Simulation summary

ordered InP$_{0.5}$As$_{0.5}$ (I-42d) by PET-OMAD-S (machine-learned potential) => shear modulus (Hill average) 28.61 GPa, Young's modulus (Hill average) 73.94 GPa, elastic constant C11 83.55 GPa, elastic constant C12 47.05 GPa, elastic constant C13 47.33 GPa, elastic constant C33 83.49 GPa
Li7Zn (P-6m2) by PET-OMAD-S (machine-learned potential) => shear modulus (Hill average) 9.96 GPa, Young's modulus (Hill average) 25.08 GPa, highest zone-centre vibration of the computed cell 388.3 cm⁻¹, energy of mixing from Li and Zn in the P63/mmc structure -27.81 meV/atom, Poisson's ratio (Hill average) 0.259, longitudinal speed of sound in a polycrystal 4.773 km/s
CaO by DFT (PBEsol) => shear modulus (Hill average) 80.12 GPa, Young's modulus (Hill average) 195.3 GPa, elastic constant C11 230.0 GPa, elastic constant C12 58.69 GPa, elastic constant C44 76.62 GPa, highest zone-centre vibration of the computed cell 385.8 cm⁻¹; vs expt.: shear modulus = 81.2 GPa (cubic), Young's modulus = 181 GPa (polycrystal, 273 K), C11 = 224 GPa (lime, single crystal, 298 K), C12 = 62 GPa (200 K), C44 = 80.6 GPa (298 K, quoted from Dragoo and Spain)
rock salt SrS by DFT (PBE) => shear modulus (Hill average) 32.36 GPa, Young's modulus (Hill average) 79.45 GPa, elastic constant C11 108.1 GPa, elastic constant C12 18.84 GPa, elastic constant C44 26.03 GPa, highest zone-centre vibration of the computed cell 211.1 cm⁻¹
YAl2 (Fd-3m) by PET-OMAD-S (machine-learned potential) => shear modulus (Hill average) 55.85 GPa, Young's modulus (Hill average) 134.0 GPa, elastic constant C11 156.0 GPa, elastic constant C12 33.66 GPa, elastic constant C44 52.57 GPa, Poisson's ratio (Hill average) 0.200; vs expt.: C11 = 171 GPa
Sr (Fm-3m) by DFT (r2SCAN) => shear modulus (Hill average) 5.97 GPa, Young's modulus (Hill average) 15.38 GPa, elastic constant C11 15.26 GPa, elastic constant C12 10.61 GPa, elastic constant C44 10.98 GPa, Poisson's ratio (Hill average) 0.289; vs expt.: shear modulus = 6.03 GPa, Young's modulus = 16 GPa (fcc), C11 = 14.7 GPa (single crystal, 298 K), C12 = 12.04 GPa (from measured phonon spectra), C44 = 9.9 GPa (from measured phonon spectra), Poisson's ratio = 0.28 (fcc, polycrystal, derived from measured elastic moduli)
delafossite CuGaO2 (R-3m), at 10 GPa by DFT (PBEsol) => shear modulus (Hill average) 61.09 GPa, Young's modulus (Hill average) 167.1 GPa, elastic constant C11 295.9 GPa, elastic constant C12 116.1 GPa, elastic constant C13 142.7 GPa
GaAl$_2$PSb$_2$ (P3m1) by PET-OMAD-S (machine-learned potential) => shear modulus (Hill average) 29.74 GPa, Young's modulus (Hill average) 76.16 GPa, elastic constant C11 102.2 GPa, elastic constant C12 37.77 GPa, elastic constant C13 31.61 GPa, elastic constant C33 113.8 GPa